First-principles data

Experiment gives unstrained KNiF3 (cubic perovskite, Pm-3m) a band gap of 6.2 eV (approximate value). Within DFT-PBE, perovskite KNiF3 [Pm-3m] (+1.6% biaxial strain in the (001) plane) (remark: doubtful) is found to have a calculated band gap of 0.00 eV.
As measured, unstrained K2SiF6 (hieratite, Fm-3m) has a refractive index of 1.34 (at 589 nm). Within DFT (LDA), K2SiF6 (potassium hexafluorosilicate) [Fm-3m] (+1% (111) biaxial strain) is found to have a lowest optical phonon at the zone centre (negative if imaginary) of 67.49 cm⁻¹, a mean electronic relative permittivity of 2.012, a long-wavelength refractive index (mean over directions) of 1.418 and a birefringence (extraordinary less ordinary index) of 0.000.
Within AM05, TaCoCr [P3m1] is found to have a density of states within about 0.2 eV of the Fermi level of 0.984 states/eV per atom, a mean Fermi velocity of 2.535 10⁵ m/s, a spin polarisation near the Fermi level of 1.55 % and a largest spin moment on one atom of 1.538 μB.
Within AM05, CuNiSeTe [R3m] (at 12 GPa) is found to have a volume of 15.6 Å³/atom.
Within LDA (VWN), Ta3Co3Ge2Si [P-6] is found to have a density of states at the Fermi level of 0.750 states/eV per atom.
Within DFT (LDA), Sc4Se3Te3 [P2/m] is found to have a formation energy of -1.47 eV/atom.
Ti4CdAlC2 [P-6m2] (+1.6% (10-10) biaxial strain) was studied in DFT-PBE, where its density of states within about 0.2 eV of the Fermi level equals 0.518 states/eV per atom.
CaBPF10 [P-62m] was studied in DFT-PBE, where its volume equals 12.5 Å³/atom.
HgZn5SeTe5 [P3m1] was studied in DFT-PBEsol, where its bulk modulus equals 49 GPa.
As measured, K2NiO2 (I4/mmm) has a = 3.953, c = 12.838 Å (diffraction). Within DFT-PBEsol, K2NiO2 [I4/mmm] is found to have a lattice constant a of 3.918 Å, a lattice constant c of 12.63 Å, a density of 2.892 g/cm³, a mean distance to the nearest neighbour of 2.093 Å, a shortest distance from O to its first shell of neighbours of 1.684 Å and a longest distance from O to its first shell of neighbours of 1.684 Å.
TaWC2 [P4/mmm] (+1.5% biaxial strain in (001), no Poisson relaxation) was studied in RPBE, where its calculated band gap equals 0.00 eV.
In experiments on TaB2 (P6/mmm), the volume is 8.81 Å³/atom (diffraction). Within MACE-MPA-0 (machine-learned potential), AlB2-type tantalum diboride is found to have a volume of 9.2 Å³/atom.
Within DFT (LDA), InB5As2Sb4 [P3m1] is found to have a density of states within about 0.4 eV of the Fermi level of 0.119 states/eV per atom.
Within B3LYP, ordered Sn0.5Ge0.5Te [R-3m] (+6.75% [1-100]/[0001] shear strain) is found to have a calculated band gap of 0.00 eV.
rutile-type rhodium dioxide was studied in DFT-r2SCAN, where its density of states within about 0.2 eV of the Fermi level equals 0.605 states/eV per atom.
Ba2ScNbO6 [P4/mmm] was studied in DFT-r2SCAN, where its lattice constant a equals 4.116 Å, its lattice constant c equals 8.305 Å, its density equals 6.002 g/cm³, its mean distance to the nearest neighbour equals 2.173 Å, its shortest distance from Nb to its first shell of neighbours equals 1.939 Å and its longest distance from Nb to its first shell of neighbours equals 2.058 Å.